SrCa2AlO4F (I4/mcm) was studied in an estimate of Ce³⁺'s light (PBEsol ΔSCF and a learned potential's force constants, scaled to measurement), where its est. Ce(III) 5d-to-4f transition energy in emission equals 2.96 eV.
CaGd2Mg2Si3O12 (I41/acd) was studied in an estimate of Ce³⁺'s light (PBEsol ΔSCF and a learned potential's force constants, scaled to measurement), where its est. Ce(III) 5d-to-4f transition energy in emission equals 2.15 eV.